DFT results

Compound; Space group; Theory; Volume [Å³/atom]; experiment
AlBS3; Cc; DFT-r2SCAN; 18.3; -
RbTlEr4Ta2W4O24; C2, No. 5; PBE0; 13.6; -
AgCdBeInTe4; I-4, No. 82; DFT-r2SCAN; 31.0; -
CaNi5O10; C2/m, No. 12; DFT-r2SCAN; 11.7; -
Mg2Si; P4_2/mnm, No. 136; DFT-r2SCAN; 24.5; Mg2Si (Fm-3m): volume 21.34 Å³/atom (diffraction)
Al3SiP2ON7; Pm; DFT-r2SCAN; 10.8; -
WC-type ZrS; -; r²SCAN+rVV10; 17.8; ZrS (P4/nmm): volume 19.88 Å³/atom (diffraction)
CsGa11Sb12; C2, No. 5; r²SCAN+rVV10; 29.9; -
Pt2TiO6; Pnnm, No. 58; DFT-r2SCAN; 10.7; -
YPtAsO6; P312, No. 149; DFT-r2SCAN; 11.8; -
Na4Ag3Al10Si4; I4/mmm, No. 139; DFT-r2SCAN; 19.7; -
IrBe; P-6m2, No. 187; DFT-r2SCAN; 11.4; -
LuWB4; Pbam, No. 55; DFT-r2SCAN; 10.2; -
IrTe3; Im-3, No. 204; r²SCAN+rVV10; 27.8; -
Sr3Hg3Sb4; I-43d, No. 220; r²SCANh; 29.6; -
hexagonal perovskite RbMgH3; P63/mmc; DFT-r2SCAN; 14.3; -